DFT results

Crystal; Symmetry; Case; Functional; Remark; Result; measured
Ca3FeRhO6; #167; -; HSE06; -; calculated band gap 2.81 eV; -
LiZr2S4; #227; (111) facet; r2SCAN+rVV10; -; surface energy 0.81 J/m2; -
Sr5(AsO4)3F; #176; gap: G0W0; G0W0 from r2SCAN; -; calculated least direct gap by G0W0, before the exciton 7.40 eV; -
W7MoSe16; #187; -; a photodiode's simulation (drift-diffusion, with HSE06's gap and carriers and r2SCAN+rVV10's spectrum); for evenly absorbed light, since the calculation absorbs none; "photodiode bandwidth 49.35 GHz; saturation current density 27014.7 A/cm²"; -
chalcopyrite LiGaTe2; #122; -; r2SCAN+rVV10; -; "lattice thermal conductivity in its best direction at 300 K by the Boltzmann equation in r2SCAN 7.19 W/(m K); rise in the lattice thermal conductivity in r2SCAN with dispersion forces at 300 K with one isotope of each element 3.02 %"; -
HfSiSe; #129; -; r2SCAN; -; "width of the hyperbolic range of photon energy 0.37 eV; chroma C* 5; lightness L* 64.9; redness a* -1; yellowness b* -5; least plasma energy over polarisations 1.27 eV"; -
BiTiNbO6; Pna21; (001) surface; r2SCAN; -; surface energy 0.75 J/m2; -
TbS; #221; -; PBEsol; -; volume 19.0 Å³/atom; TbS (Fm-3m): volume 20.98 Å³/atom (diffraction)